According to r2SCAN+U, AlWO4(010) surface (Pmn2_1, #31) has an E_surf of 1.01 J m⁻².
Experiment gives Cs2MoO4 (Pnma) a density of 4.36 g/cm³ (orthorhombic, ceramic, 298 K, theoretical density from X-ray lattice parameters, powder XRD). At the r2SCAN+U level, orthorhombic cesium orthomolybdate shows a ρ of 4.34 g/cm³ and a decomposition energy ΔEd (compound minus competing phases) of -161 meV per atom.
In the lab, BN (F-43m) shows a volume of 5.91 Å³/atom (diffraction). At the HSE06 level, boron nitride (F-43m, #216) (no spin) shows a cell volume per atom of 5.8 Å3/atom.
According to r²SCAN, Pb4Sn2TaSbO13(101) surface (P2_1, #4) has an E_vac − E_VBM of 5.74 eV.
At the GGA-PBEsol level, Fe5B6 (Cmmm) shows an average phonon-limited current spin polarization of 38 %, a maximum current spin polarization in any direction (electron–phonon scattering only) of 53 %, a magnitude of the average transport spin polarization (electron–phonon scattering only) of 38 % and an intrinsic (phonon-limited) resistivity along the easy transport direction at 300 K of 34.21 uOhm cm.
At the r2SCAN+rVV10 level, BeSi3B21As3(010) surface (P1, #1) shows an E_surf of 2.14 J m⁻².
At the r²SCAN level, Hg2TeF5 (Cm, #8) shows a polarization contrast in reflectance at 633 nm of 86 points.
According to the RPA on formation and cohesion (on r2SCAN's orbitals), Mg2Ni9Ga8 (R-3m) has an energy of formation from the elements within the RPA of -0.39 eV/atom and a RPA cohesive energy of 3.70 eV/atom.
At the r2SCAN+rVV10 level, N2S4O2 (P-1, #2) shows a bulk modulus of 12 GPa.
According to r2SCAN+rVV10, Sc2BiTe (P-6m2, #187) has a cell volume per atom of 26.4 Å3/atom.
At the r²SCAN level, silver orthothiophosphate(101) surface (I-42m, #121) shows an E_surf of 0.25 J m⁻².
At the r²SCAN level, AuPO4 (C2/c) shows a ρ of 5.70 g/cm³, a decomposition energy ΔEd (compound minus competing phases) of -123 meV per atom and an E_coh of 4.46 eV/atom.
At the r2SCAN, with independent particles level, Rh13Ag3In14 (P-3m1) shows a thin-film extinction coefficient (k) at λ = 193 nm of 1.91, a refractive index n of the film at 193 nm of 2.29 and a thickness for OD 3 at 193 nm of 54 nm.
According to r2SCAN+rVV10, Cd2Te3I2Br2 (P-3m1) has a cell volume per atom of 33.2 Å3/atom.
At the HSE06 level, Ba6Sn2NBr (P2_1/c, #14) shows a theoretical smallest direct gap of 0.97 eV.
According to HSE06, La4MgAl2SiO12 (R-3, #148) has a theoretical E_gap with SO coupling of 5.39 eV.
At the r²SCAN level, wurtzite lithium fluoride shows a piezoelectric d coefficient for hydrostatic loading of 4.7 pC/N, an algebraically smallest principal piezoelectric strain constant under a polar-axis field of -13.2 pC/N, a maximum shear piezoelectric coefficient of 36.2 pC/N and a highest piezoelectric coupling k² for thickness-shear vibration of 34.2 %.
According to Boltzmann equation in PET-MAD, on a structure that the potential relaxed and DFT didn't, Cs2Hg3SiTe6 (C2/c, #15) (temperature: 300) has a mean relative phonon linewidth at 300 K (BTE, machine-learning potential) of 13.66 %.
According to r²SCAN, W3MoAl4B4 (Amm2, #38) has an enthalpy of formation of -0.37 eV/atom.
At the r²SCAN level, Cs4BiSb3(011) surface (P2_1, #4) shows an E_surf of 0.14 J m⁻².
At the r²SCAN level, TiMo2(0001) surface (P-3m1, #164) shows an E_surf of 2.73 J m⁻².
At the r²SCAN level, LiSc3As2TeS (R3m, #160) shows a ρ of 4.44 g/cm³, an E_coh of 4.69 eV/atom and a DOS(EF) of 0.126 per eV per atom.
At the HSE06 level, trifluoroamine oxide (R3m, #160) shows a theoretical smallest direct gap of 7.89 eV.
According to r²SCAN, LiZr4N5 (I4/m, #87) has a polarization contrast in reflectance at 555 nm of 8 points.